Computed values

compound	symmetry	case	method	remark	result	measured
α2-Ti3Ga	-	(0001) biaxial strain, ε = +0.75%	PET-OMat-S (machine-learned potential)	-	V/N 16 Å3/atom	unstrained Ti3Ga (P63/mmc): volume = 16.54 Å³/atom (diffraction)
Ni7Al2Si2	P-6m2	-	revTPSS	doubtful: it includes the strain energy of another functional's geometry	formation energy from the elements -0.5 eV per atom	-
TiNbAlC	P-6m2, No. 187	P-6m2 ordering, 0% unlike pairs	PET-MAD-S 1.6 (machine-learned potential)	-	V/N 14 Å3/atom	-
ordered Hg0.25Zn0.75Te	P3m1, No. 156	-	PBE+D3	-	formation energy from the elements -0.3 eV per atom	-
L12 Ni3Fe	-	(001) biaxial strain, ε = -4.5%	MEAM (force field)	-	V/N 11 Å3/atom	unstrained Ni3Fe (Pm-3m): volume = 11.14 Å³/atom (diffraction)
CsCl-type MnHg	Pm-3m	-	GGA-PBE	-	bulk elastic modulus 78 GPa	-
BaB2ZrO6	R-3, No. 148	under biaxial strain of +2% in the (0001) plane, other dimensions fixed	GGA-PBEsol	-	average distance from each atom to its closest neighbor 1.604 Å; minimum first-shell coordination distance d_min of O 1.384 Å; maximum first-shell bond length around oxygen 1.384 Å	-
delta′-Ti2N	-	(001) biaxial strain, ε = +1%	GGA-PBEsol	-	V/N 13 Å3/atom	unstrained Ti2N (I41/amd): volume = 12.58 Å³/atom (diffraction)